Simulation summary

## K2NiO2 (I4/mmm)
r²SCAN results
V/N: 20 A^3/atom
measured: volume 20.06 Å³/atom (diffraction)

## RbGd2CuS4 (Cmcm)
GGA-PBE results
calculated density: 5.06 g/cm3
energy relative to the most stable decomposition products: -29 meV per atom
cohesion energy: 4.66 eV atom⁻¹

## MnHPO4·H2O (Ama2)
GGA-PBEsol results
maximum on-site magnetic moment: 4.04 Bohr magnetons
spontaneous magnetization: 0.00 T
ferromagnetic stabilization energy relative to the lowest competing magnetic order: -32 meV per magnetic atom

## Lu2Po2Se (R-3m)
r2SCAN+rVV10 results
V/N: 31 A^3/atom